hexagonal U2N3: theory against experiment

### Lattice constant c
| source | value | notes |
|---|---|---|
| PBEsol | 5.668 Å | calculated |
| expt. | 5.83 Å | hexagonal |
| expt. | 5.825 Å | β, La2O3 type, neutron diffraction |

### Density
| source | value | notes |
|---|---|---|
| PBEsol | 13.09 g/cm³ | calculated |
| r2SCAN | 12.54 g/cm³ | calculated |
| expt. | 12.24 g/cm³ | β, hexagonal, theoretical density |
| expt. | 12.46 g/cm³ | β, La2O3 type, X-ray density |

### Volume
| source | value | notes |
|---|---|---|
| OFR2 | 13.35 Å³/atom | calculated |
| rVV10 | 14.08 Å³/atom | calculated |
| SevenNet-l3i5 (machine-learned potential) | 13.62 Å³/atom | calculated |
| PET-OMat-S (machine-learned potential) | 13.59 Å³/atom | calculated |
| LDA | 12.89 Å³/atom | calculated |
| r2SCAN | 13.72 Å³/atom | calculated |
| PBEsol | 13.15 Å³/atom | calculated |
| expt. | 13.82 Å³/atom | diffraction |

### Lattice constant a
| source | value | notes |
|---|---|---|
| PBEsol | 3.659 Å | calculated |
| expt. | 3.69 Å | hexagonal |